Calculated properties

| Crystal | Space group | Case | Method | Remark | Result | lab value |
|---|---|---|---|---|---|---|
| Pb2TeSe | Pmc21 | - | DFT (LDA) | - | calculated minimum direct band gap 0.347 eV | PbSe0.5Te0.5 (alloy, Fm-3m): band gap = 0.3 eV (300 K, optical gap) |
| AlBa2Sb | Amm2 | point defect Ba_i^{0}, 32-site supercell | DFT-PBEsol | doubtful: the average over energy may be far from the value at the Fermi level itself, and can even change the other way | DOS near EF (about ±0.4 eV) 0.626 states/eV per atom | - |
| Pt2GeSi | Pmn21 | - | DFT-PBE | - | E_form -0.55 eV atom⁻¹ | - |
| cubic BaZrO3 | Pm-3m | neutral Zr vacancy, 40-atom cell, from the pure elements | DFT-PBEsol | - | formation energy 16.25 eV | - |
| Ge7Si5 | P3m1 | - | DFT-r2SCAN | - | E_form 0.03 eV atom⁻¹ | - |
| Ga5InP3As3 | P31m | (10-10) facet, 18.1-Å-thick slab | DFT-PBE | - | valence band maximum below the vacuum level 4.95 eV | - |
| Ti4S2Se3Te3 | P3m1 | point defect Sb_Ti (next to 3 S and 3 Se), x_Sb = 25% | rVV10 | - | DOS near EF (about ±0.4 eV) 0.696 states/eV per atom | - |
| ZrHf2Se4Te2 | P3m1 | point defect P_Se (site 4 of 4), sublattice concentration 1/16 | r2SCAN+D3(BJ) | - | DOS near EF (about ±0.4 eV) 0.179 states/eV per atom | - |
| SnBaS2 | - | (010) slab, ca. 12 Å thick, outermost barium exchanged for strontium | DFT-PBE | - | E_vac − E_CBM 2.43 eV | - |
| YCe2O3 | P-3m1 | point defect Hf_Y, sublattice concentration 1/4 | DFT-r2SCAN | - | substitutional energy 1.51 eV | - |
| IrCoW6 | Pm-3 | - | DFT-PBE | - | calculated electronic band gap 0.00 eV | - |
| MnZn4Se5 | R3m | (11-20) surface, 6.1 Å film | DFT-PBE | - | net spin moment 0.50 μ_B/atom | - |
| cubic Laves phase Au2Na | - | - | DFT-PBE | - | a-axis lattice constant 7.940 Å | a = 7.79 Å (C15 (Cu2Mg type)) |
| GaS | - | nanosheet | DFT-PBEsol | - | valence band maximum below the vacuum level 6.28 eV | - |
| AlV2C MAX phase | P63/mmc | point defect Vac_V^{0}, 32-atom supercell, referenced to the pure elements | DFT-r2SCAN | - | formation energy 3.86 eV | - |
| YSc4N5 | I4/m | (110) surface, 15.3 Å film | DFT-PBE | - | valence band maximum below the vacuum level 3.86 eV | - |
| ZnLi | Pm-3m | - | DFT-PBEsol | - | DOS near EF (about ±0.2 eV) 0.301 states/eV per atom; average band velocity magnitude at EF 10.40 10⁵ m/s | - |
| MgAl | R-3m | - | PET-OMAD-S (machine-learned potential) | - | E_form 0.04 eV atom⁻¹ | - |
| In3Se2S | Cm | nanosheet, 1L nanosheet | DFT (LDA) | doubtful | E_vac − E_CBM 4.48 eV | - |
| SnHf2S3O3 | - | nanosheet | DFT-PBE | doubtful | E_vac − E_CBM 4.63 eV | - |
| SnO2 | P3221 | - | SevenNet-l3i5+D3(BJ) (machine-learned potential) | - | V/N 16.2 Å^3/atom | SnO2 (P42/mnm): volume = 11.91 Å³/atom (diffraction) |
| w-BN | P63mc | neutral N vacancy, 48-atom cell | DFT-r2SCAN | - | calculated maximum bandgap in the neighbourhood of the Fermi energy 3.541 eV; calculated ε(lowest unoccupied) − ε(highest occupied) 0.766 eV | undoped BN (hexagonal, P63/mmc): band gap = 6.4 eV (approximate) |
| WSSe | P-3m1 | sheet, 4 layers | DFT-PBE | - | valence band maximum below the vacuum level 4.40 eV | - |
| stannite Cu2CdSnSe4 | I-42m | Sb substituting for Sn, 1 in 4 | DFT (LDA) | - | calculated ε(lowest unoccupied) − ε(highest occupied) 0.000 eV | - |
| In2AsP | P3m1 | (11-20) facet, 6.3-Å-thick slab | BLYP | - | valence band maximum below the vacuum level 5.08 eV | - |
| InAlO3 | C2/m | - | MACE-MPA-0 (machine-learned potential) | - | θD^el 512.0 K | - |
| GaIn4P5 | Imm2 | (100) facet, 6.1-Å-thick slab | HSE06@PBE | - | calculated minimum direct band gap 1.336 eV | bulk Ga0.2In0.8P (alloy, F-43m): band gap = 1.54 eV (single crystal, 300 K, direct, absorption) |
| CoTe2 | Pnnm | point defect Zn_Co, sublattice concentration 1/8 | DFT-PBEsol | - | substitutional energy 0.72 eV | - |
| Sc | Fm-3m | - | DFT-r2SCAN | - | bulk modulus B0 52 GPa | Sc (α, hcp, P63/mmc): bulk modulus = 56.7 GPa (300 K) |
| Ni3Ru | Pmmn | (100) facet, 6.2-Å-thick slab | DFT-PBE | - | work function Φ 4.85 eV | - |
| bcc In | - | (111) facet, 8.6-Å-thick slab | DFT-PBE | - | work function Φ 3.86 eV | In (I4/mmm): work function = 4.2 eV |
| MnP-type PtGe | Pnma | (010) facet, 3.7-Å-thick slab | revPBE | doubtful: it includes the strain energy of another functional's geometry | surface formation energy 0.50 J m-2 | - |